LAK predicts that barium titanium sulfide (BaTiS₃) in P3m1, No. 156 has a mean atomic volume of 24.6 Å3/atom. In the lab, BaTiS3 (P63/mmc) shows a volume of 22.92 Å³/atom (diffraction). PBEsol predicts that V₂Si in I4/mcm, No. 140 has a mean atomic volume of 12.9 Å3/atom.